{"compound": "orthorhombic O5 Ta1 V1", "space_group": "Cmcm", "method": "vdW-DF-cx", "remark": "doubtful", "hole effective mass m_h* harmonically averaged over directions [m0]": 2.276}
{"compound": "tetragonal K2 Nb1 O6 Ta1", "space_group": "P4/mmm", "system": "[001]–[100] shear strain: +3.6%", "method": "LDA", "computed smallest direct gap [eV]": 1.981}
{"compound": "KBiO2", "space_group": "R-3m", "method": "PBE", "a-axis lattice constant [Å]": 3.627, "unit cell dimension c [Å]": 18.98, "mass density [g/cc]": 6.455, "mean nearest-neighbour (NN) spacing [Å]": 2.546, "minimum first-shell distance around O [Å]": 2.457, "longest O bond length in the first coordination shell [Å]": 2.457}
{"compound": "cubic perovskite YAlO3", "system": "at 15 GPa", "method": "r2SCAN", "V/N [A^3/atom]": 9.4, "lab value": "YAlO3 (P63/mmc) at ambient pressure: volume 12.34 Å³/atom (diffraction)"}
{"compound": "wurtzite InP", "space_group": "P6_3mc", "method": "LDA", "computed smallest direct gap [eV]": 0.657, "lab value": "InP (P63mc): band gap 1.42 eV (nanostructure, 300 K, photoluminescence)"}
{"compound": "wurtzite ZnO", "space_group": "P63mc", "system": "-2% uniaxial strain along [11-20]", "method": "HSE06@PBE", "computed band gap [eV]": 2.41, "lab value": "unstrained ZnO (P63mc): band gap 3.25 eV (direct)"}
{"compound": "tetragonal Nb1 O6 Sc1 Sr2", "space_group": "I4/m", "system": "ε_[100] = -1.5%, uniaxial", "method": "r2SCANh", "computed smallest direct gap [eV]": 4.371}
{"compound": "tetragonal Al1 Cu1 Ru1", "space_group": "I4mm", "method": "PET-OMAD-S (machine-learned potential)", "incompressibility [GPa]": 183}
{"compound": "orthorhombic Cr1 Lu1 O3", "space_group": "Pnma", "method": "RPBE+U", "remark": "not the ground state", "net magnetization [Bohr magnetons per atom]": 0.60}
{"compound": "Hf3ZrO8", "space_group": "P-4m2", "system": "+2.4% biaxial strain in the (001) plane", "method": "RPBE", "effective mass of electrons [m0]": 1.00}
{"compound": "orthorhombic C1 N1 Ta2", "space_group": "Pmma", "method": "PET-OMAD-S (machine-learned potential)", "relative energy E_rel (reference: Pmmm ordering) [meV/atom]": -30.02}
{"compound": "rhombohedral C2 Hf1 Zr1", "space_group": "R-3m", "system": "with the lattice vectors of ZrTaC2", "method": "r2SCAN+SOC", "computed band gap [eV]": 0.00}
{"compound": "orthorhombic Ag3 Cd1 Sn1 Zn3", "space_group": "Pmm2", "method": "rev-vdW-DF2", "remark": "doubtful: the k-mesh, or the interpolation on it, may be too coarse", "density of states within about 0.2 eV of the Fermi energy [states/eV per atom]": 0.306}
{"compound": "monoclinic Ge2 Mg1 Sb4 Sn1", "space_group": "Cm", "method": "r2SCAN", "a-axis lattice constant [Å]": 11.53, "unit cell dimension b [Å]": 6.236, "unit cell dimension c [Å]": 8.179, "mass density [g/cc]": 6.049, "mean nearest-neighbour (NN) spacing [Å]": 2.859, "∠(a, c) of the conventional cell [deg]": 133.6}
{"compound": "Ge3Si3N8", "space_group": "Pm", "system": "+0.75% biaxial strain in the (100) plane", "method": "PBEsol", "V/N [A^3/atom]": 11.5}
{"compound": "CdZn4S3Se2", "space_group": "R3m", "method": "r2SCAN", "V/N [A^3/atom]": 22.0}
{"compound": "3R-MoSSe", "system": "(0001)-plane biaxial strain: -3%, cell clamped out of plane", "method": "optB88-vdW", "remark": "without LO-TO splitting", "highest-frequency Γ mode without LO–TO splitting [cm⁻¹]": 434, "lab value": "MoSSe (P3m1): highest zone-centre phonon 442 cm⁻¹ (film, 1 layer, 10 K, Raman)"}
{"compound": "tetragonal F4 K2 Ni1", "space_group": "I4/mmm", "method": "LDA+U", "net magnetization [Bohr magnetons per atom]": 0.00}
{"compound": "Bi2 Te3", "system": "2D form, uniaxial Δa/a_0 = +3%, with a the shortest lattice vector", "method": "GLLB-SC", "effective mass of electrons [m0]": 0.11}
{"compound": "altaite (PbTe)", "system": "at 1 GPa", "method": "PBEsol", "T_m [K]": 1190, "lab value": "PbTe (altaite, Fm-3m) at ambient pressure: melting point 917 °C"}
{"compound": "LaBiAl2O6", "space_group": "P4/mmm", "method": "LAK", "remark": "doubtful: it includes the strain energy of another functional's geometry", "heat of formation [eV/atom]": -2.94}
{"compound": "cubic BaTiO3", "space_group": "Pm-3m", "system": "(111) in-plane biaxial strain of +2.4%", "method": "PBE+U", "V/N [A^3/atom]": 13.8, "lab value": "unstrained BaTiO3 (Pm-3m): volume 12.89 Å³/atom (diffraction)"}
{"compound": "MnFeF4", "space_group": "Cmmm", "method": "PET-OMat-S (machine-learned potential)", "remark": "without LO-TO splitting", "highest-frequency Γ mode without LO–TO splitting [cm⁻¹]": 459}
{"compound": "Co6Pd", "space_group": "C2/m", "system": "-3% biaxial strain in the (100) plane, other dimensions held", "method": "MEAM (force field)", "energy relative to the unstrained structure [meV/atom]": 38.10, "⟨σ_∥⟩ (tension positive) [GPa]": -18.68}
{"compound": "tetragonal Ni1 Se1", "space_group": "P4_2/mmc", "method": "PBEsol", "softest optical mode frequency at q = 0 (negative if unstable) [cm⁻¹]": 120.6}
{"compound": "monoclinic Bi1 Fe1 O5 Pb1", "space_group": "C2/m", "method": "r2SCAN", "largest atomic spin magnetic moment [μB]": 3.920}
{"compound": "orthorhombic Hf1 O6 Si2", "space_group": "C222", "method": "PBEsol", "heat of formation [eV/atom]": -2.90}
{"compound": "ZnV2O6", "space_group": "C2", "system": "+1.5% biaxial strain in the (001) plane", "method": "r2SCAN", "remark": "doubtful: it includes the strain energy of another functional's geometry", "energy relative to the unstrained structure [meV/atom]": 2.132}
{"compound": "Ni2InSb", "space_group": "Pmn21", "method": "CHGNet 0.3.0 (machine-learned potential)", "V/N [A^3/atom]": 16.9}
{"compound": "AlB3N4", "space_group": "P-6m2", "method": "PBE+D3(BJ)", "V/N [A^3/atom]": 10.7}
{"compound": "Pt1 S1 Se1", "system": "2D form, strained +2.4% along both in-plane axes", "method": "LDA", "remark": "doubtful", "ionization potential [eV]": 6.23}
{"compound": "tetragonal Nb1 O4 Y1", "space_group": "P-4m2", "method": "optB88-vdW", "heat of formation [eV/atom]": -3.32}